Computed values

[PBEsol] Al3BN4 [P-43m], +1% equibiaxial strain in (110): computed Eg (direct) = 3.119 eV
[PBEsol] Al7NP6 [I-4m2]: computed Eg (direct) = 1.424 eV
[r²SCAN] Sn3S2Se4 [P-3m1]: computed Eg (direct) = 1.257 eV
[r²SCAN] BaCaAs2 [P-6m2], +1% uniaxial strain along [1-100]: computed Eg (direct) = 0.747 eV
[HSE06] MgInAlO4 [R3m], +3% uniaxial strain along [0001]: computed Eg (direct) = 4.426 eV
[optB88-vdW] SrMg2TeO6 [R-3], under 5 GPa: computed Eg (direct) = 3.725 eV
[HSE06] Fr2ZnF4 [I4/mmm]: computed Eg (direct) = 7.015 eV, Voigt–Reuss–Hill shear modulus = 12.64 GPa, Hill-averaged Young's modulus = 32.47 GPa, C11 = 49.46 GPa, C12 = 23.80 GPa, C13 = 15.24 GPa
[GW (G0W0@HSE06)] Ca2HgZnSe4 [R3m]: computed Eg (direct) = 1.767 eV
[GW (G0W0@PBEsol)] vanadium(V) fluoride [P4/n]: computed Eg (direct) = 7.652 eV
[rev-vdW-DF2] Ti3Si5C8 [P3m1]: computed Eg (direct) = 0.679 eV
[PBE0] Cu2CdGeS4 [I-42m]: computed Eg (direct) = 2.252 eV [measured: Cu2CdGeS4 (orthorhombic, Pmn21): band gap 2.05 eV]
[HSEsol] Ca6SeS5 [P-62m]: computed Eg (direct) = 3.788 eV
[HISS] SrPtO3 [Imma], +1% equibiaxial strain in (100): computed Eg (direct) = 2.216 eV, strain energy = 2.915 meV per atom, direction-averaged in-plane stress σip (positive for tension) = 3.834 GPa
[HSE06] calcium metastannate [Imma]: computed Eg (direct) = 4.127 eV
[r²SCAN+rVV10] Mg3ZnS4 [I-42m], on the lattice of Mg3ZnSe4: computed Eg (direct) = 2.999 eV
[HSE06] zinc-blende gallium mononitride [F-43m]: computed Eg (direct) = 3.057 eV [measured: band gap 3.3 eV (zincblende, 0 K, direct)]
[HSE06] Sn2AlTaO6 [R-3], on the lattice of Pb2AlTaO6 (remark: doubtful): computed Eg (direct) = 2.812 eV
[HSE06] wurtzite zinc telluride [P63mc], [1-100]–[11-20] shear strain: +1.12%: computed Eg (direct) = 2.164 eV, strain energy = 0.575 meV per atom, shearing stress = 0.266 GPa [measured: ZnTe (P63mc): band gap 2.3 eV (nanostructure, micro-photoluminescence of single nanowires at room temperature)]
[PBEsol+D3(BJ)] H4GeNCl3 [R3], at 1 GPa: computed Eg (direct) = 1.152 eV
[LDA] ordered In0.5Ga0.5S [R3m], -3% (0001) biaxial strain, out-of-plane dimension fixed: computed Eg (direct) = 1.474 eV
[PBEsol] ordered SnSe0.5S1.5 [R-3m], +1.2% equibiaxial strain in (0001): computed Eg (direct) = 0.619 eV
[HSE06] SrB2PtO6 [R-3]: computed Eg (direct) = 4.227 eV
[DSH] O1-nickel(IV) oxide, [1-100]–[0001] shear strain: +1.2%: computed Eg (direct) = 3.465 eV
[LDA+U] BeLiVO4 [I-4]: computed Eg (direct) = 3.909 eV